First-principles data

monoclinic O8SSeTe2 [Cm], +3% equibiaxial strain in (010) by PBEsol => calculated bandgap 2.9 eV
Zn<sub>3</sub>Cu<sub>2</sub> [#166] by PET-MAD-S 1.6 (machine-learned potential) => atomic volume 13 Å^3/atom
AlInAsSb [#160] by r2SCAN => atomic volume 29 Å^3/atom
RbNa2H3 [Immm] by r2SCAN+D3(BJ) => calculated min. direct gap 3.644 eV
LiRhS2 [P-3m1] by r2SCAN+D3(BJ)-ATM => E<sub>f</sub> -1.1 eV/atom
ZnHg<sub>2</sub>PbTe<sub>4</sub> [#156] by r2SCAN (remark: without LO-TO splitting) => highest phonon wavenumber at q = 0 (without LO–TO splitting) 162 cm-1
tetragonal tungsten trioxide [#130], -3% uniaxial strain parallel to [110] by r2SCAN => elastic strain energy 11.39 meV per atom, uniaxial normal stress (compression negative) -9.458 GPa
ZrVNb2N4 [P3m1], on the lattice of ZrTaNb2N4 by r2SCAN => average nearest-neighbor distance ⟨d<sub>NN</sub>⟩ 2.202 Å, mean bond length between the V site and its 6 nearest neighbours 2.156 Å
RuLaBa<sub>2</sub>O<sub>6</sub> [#148] by LDA (VWN) (remark: not the ground state) => highest spin magnetic moment among all atomic sites 1.664 μ_B [observed: RuLaBa2O6 (P-1): ordered moment = 1.96 μB (powder, for Ru, neutron diffraction)]
SnNiBaGe<sub>2</sub> [#107] by r2SCAN => a-axis length 4.621 Å, lattice parameter c 10.36 Å, ρ<sub>calc</sub> 6.907 g/cm^3, average nearest-neighbor distance ⟨d<sub>NN</sub>⟩ 2.687 Å
GaAlSrB<sub>2</sub>O<sub>7</sub> [#146] by MACE-MPA-0 (machine-learned potential) => E<sub>f</sub> -2.8 eV/atom
AuAgCs<sub>6</sub>O<sub>2</sub> [#187] by AM05 => lowest zone-center optical phonon frequency (negative if imaginary) 15.09 cm-1
Au<sub>2</sub>K<sub>2</sub>Se<sub>3</sub>S [#38] by PET-OMat-S (machine-learned potential) => lowest zone-center optical phonon frequency (negative if imaginary) 11.72 cm-1
AlGa<sub>4</sub>P<sub>4</sub>As [#44], (010) in-plane biaxial strain of -1.6% by r2SCAN => static relative permittivity 11
KTaF<sub>6</sub> (potassium hexafluorotantalate) [#225] by r2SCAN (remark: without LO-TO splitting) => highest phonon wavenumber at q = 0 (without LO–TO splitting) 696 cm-1
W<sub>4</sub>TaNb [#65] by PET-OMAD-S (machine-learned potential) => E<sub>f</sub> -0.1 eV/atom